Crystal & Space group & Case & Functional & Remark & Theoretical smallest direct gap [eV] & experiment \\
\hline
orthorhombic ZnSb & - & - & LDA & doubtful: the gap is so narrow that the bands may be crossed or inverted & 0.352 & - \\
Tl₂SnCl₆ & #225 & -3.6% biaxial strain in the (001) plane & LDA & - & 1.950 & - \\
ordered Na₀.₅Li₀.₅Se & #194 & - & HSE06@PBE & - & 1.356 & - \\
ZnO & P42/mnm & +3% biaxial strain in the (001) plane, other dimensions held & HSE06@PBE & - & 2.418 & unstrained ZnO (wurtzite, P63mc): band gap = 3.35 eV (300 K, direct) \\
Ga₃ScO₆ & #8 & on the lattice of Ga3AlO6 & PBE & - & 3.264 & - \\
CuAu-ordered Al₀.₅Ga₀.₅As & #115 & - & HSE06@PBE & - & 1.572 & - \\
ordered MgSn₀.₅Ge₀.₅O₃ & #146 & - & GW (G0W0@PBEsol) & - & 4.145 & - \\
ordered Sn₀.₅Si₀.₅C & #115 & - & r2SCAN0 & - & 3.654 & - \\
NaCdBO3 & C2/c & on the lattice of NaMgBO3 & LAK & - & 3.962 & - \\
Zn₂HfSnO₆ & #146 & +0.8% biaxial strain in the (11-20) plane & PBE0@PBE & - & 5.239 & - \\
ordered W₀.₇₅Mo₀.₂₅O₃ & #75 & - & HSE06@PBE & - & 2.054 & - \\
MgLa₂O₄ & #139 & +0.8% biaxial strain in the (001) plane & HSE06@PBE & - & 4.434 & - \\
SnPtS₂Se₂ & #44 & - & r2SCAN & - & 0.927 & - \\
GeSSe & - & isolated sheet, +0.8% biaxial strain in its plane & RPBE+D3 & - & 0.760 & - \\
HfTi₂SiO₈ & #12 & +1% biaxial strain in the (001) plane & PBE & - & 1.780 & - \\
Ga2AlN3 & P3m1 & - & HSE06@PBE & - & 3.413 & Ga2AlN3 (alloy, P63mc): band gap = 4.09 eV (film, photoluminescence peak) \\
TiS₂ & #164 & on the lattice of ZrS2 & optB88-vdW & - & 0.261 & - \\
ordered SnZr₀.₅Ti₀.₅O₃ & #99 & - & RPBE & - & 2.445 & - \\
ordered GaTe₀.₂₅Se₀.₅S₀.₂₅ & #156 & - & r2SCAN+rVV10 & - & 1.032 & - \\
In4AlGa3P6As2 & Pm & -2.4% biaxial strain in the (001) plane & GLLB-SC & - & 0.698 & - \\
Sb₂Se₃ & - & isolated sheet & HSE03 & - & 1.207 & - \\
B2PN & - & sheet, -3% biaxial strain in its plane & GFN1-xTB (tight binding) & - & 1.315 & - \\
CsCl-type RbBr & Pm-3m & +1.5% uniaxial strain along [110] & r2SCAN & - & 4.934 & unstrained RbBr (rock salt, Fm-3m): band gap = 7.2 eV (mostly low-temperature values) \\
ordered SrHf₀.₅Zr₀.₅O₃ & #87 & -0.5% biaxial strain in the (001) plane & HSE06@PBE & - & 5.732 & - \\